DFT results

crystal & symmetry & method & remark & result & expt. \\
\hline
Fe₃PbSn & R3̄m & SevenNet-l3i5 (machine-learned potential) & without LO-TO splitting & highest zone-center phonon 238 cm-1 & - \\
rhombohedral perovskite lanthanum aluminate & - & GGA-PBE & - & elastic constant C33 378.0 GPa; elastic constant C44 92.10 GPa; Poisson's ratio (Hill average) 0.344; longitudinal speed of sound in a polycrystal 6.439 km/s; transverse speed of sound in a polycrystal 3.141 km/s; elastic Debye temperature 470.3 K & C33 = 411 GPa (Brillouin scattering and ultrasound), C44 = 121 GPa (Brillouin scattering and ultrasound) \\